formula & space group & case & method & remark & result & measured \\
\hline
K2S2O4ClF & Pm & -3% uniaxial strain along [100] & LDA & doubtful: it relaxed to a cell whose proportions differ from the given one's by over 8% & volume 16.5 Å3/atom & - \\
InLiO & P4/mmm & at 2.5 GPa & PW91 & - & density of states N(E) averaged over approximately E$_{F}$ ± 0.2 eV 0.155 states/eV per atom; avg. Fermi velocity v$_{F}$ 7.695 10⁵ m/s & - \\
NiCuSn$_{3}$ & P3m1 & - & PET-OMat-S (machine-learned potential) & - & minimum optical phonon frequency ω$_{min}$ at the Γ point (imaginary modes negative) 57.10 cm-1 & - \\
wurtzite CuCl & P63mc & -0.5% biaxial strain in the (0001) plane & GFN1-xTB (tight binding) & - & volume 20.8 Å3/atom & unstrained CuCl (P63mc): volume = 21.25 Å³/atom (diffraction) \\
NaSnS2 & R-3m & - & PBEsol & - & unit cell dimension a 3.849 Å; c 20.27 Å; density 3.941 g/cm³; average nearest-neighbor distance 2.752 Å & a = 3.69 Å (trigonal structure) \\
In2Ga2SeTe3 & Fmm2 & +3% biaxial strain in the (100) plane & MACE-MPA-0 (machine-learned potential) & - & energy difference ΔE with respect to the unstrained lattice 4.796 meV/atom; mean in-plane stress σ$_{∥}$ (positive = tensile) 0.754 GPa & - \\
Ru$_{2}$MnPt$_{3}$Ni$_{2}$ & Cmmm & - & LDA & - & density of states N(E) averaged over approximately E$_{F}$ ± 0.2 eV 1.515 states/eV per atom; spin polarization ratio near the Fermi energy -0.24 %; maximum atom-resolved spin moment 2.401 μ_B & - \\
sulvanite-type Cu$_{3}$TaSe$_{4}$ & P$\bar{4}$3m & - & LDA & - & reciprocal of the direction-averaged inverse hole effective mass 0.549 m0 & - \\
WS$_{2}$ & - & sheet & PBEsol & - & work function φ 5.58 eV & - \\
WMoTe$_{4}$ & P$\bar{3}$m1 & +0.8% biaxial strain in the (0001) plane & LDA & - & reciprocal of the direction-averaged inverse hole effective mass 1.455 m0 & - \\
ScPb$_{2}$TaS$_{6}$ & Fm$\bar{3}$m & - & HSEsol & - & calculated smallest valence-to-conduction band gap at the same k-point 0.733 eV & - \\
KSrCO$_{3}$F & P$\bar{6}$m2 & +0.75% uniaxial strain along [0001] & r²SCAN & - & volume 16.1 Å3/atom & unstrained KSrCO3F (P-6m2): volume = 16.07 Å³/atom (293 K, diffraction) \\
calcite-type GaBO$_{3}$ & R$\bar{3}$c & +3% biaxial strain in the (0001) plane & PBEsol & - & calculated smallest valence-to-conduction band gap at the same k-point 3.550 eV & - \\
Er$_{4}$Ni$_{2}$B$_{5}$ & Pmm2 & - & PBE & - & formation energy -0.23 eV per atom & - \\
Ga$_{4}$As$_{3}$Bi & Pmm2 & - & RPBE & - & volume 27.4 Å3/atom & - \\
PbSiO$_{4}$ & Cmmm & - & PET-OMat-S (machine-learned potential) & - & volume 11.2 Å3/atom & - \\
Cd2AsBr & R3m & - & PBE+D3(BJ) & without LO-TO splitting & maximum zone-center phonon frequency (no LO-TO splitting) 208 cm-1 & - \\
SiGe$_{3}$O$_{8}$ & P3m1 & - & revPBE & - & electron effective mass m* 0.38 m0 & - \\
wurtzite GaN & P6$_{3}$mc & - & HSE06@PBE & - & calculated smallest valence-to-conduction band gap at the same k-point 3.208 eV & band gap = 3.39 eV (2H, direct) \\
Li$_{3}$SrGaTe$_{4}$ & P$\bar{4}$3m & - & BLYP & - & reciprocal of the direction-averaged inverse hole effective mass 0.914 m0 & - \\
TaNbP$_{2}$ & Imm2 & - & PBEsol & without LO-TO splitting & maximum zone-center phonon frequency (no LO-TO splitting) 400 cm-1 & - \\
zinc blende AlP & F$\bar{4}$3m & - & GFN1-xTB (tight binding) & - & empirical-model Hv 5.719 GPa; longitudinal wave velocity of the polycrystalline aggregate 7.333 km s⁻¹; S-wave velocity of the polycrystalline material 4.114 km s⁻¹; Debye temperature from elastic constants 490.2 K & microindentation hardness = 5.5 GPa, Debye temperature = 687 K (300 K) \\
Sc$_{2}$PbZrO$_{6}$ & Pmn2$_{1}$ & +4.5% uniaxial strain along [100] & PBE & - & unit cell dimension a 8.344 Å; b 5.774 Å; c 5.441 Å; density 6.136 g/cm³; average nearest-neighbor distance 2.127 Å; minimum first-shell distance around O 2.049 Å & - \\
Cd4HgTe5 & Imm2 & - & PBEsol & - & volume 34.3 Å3/atom & - \\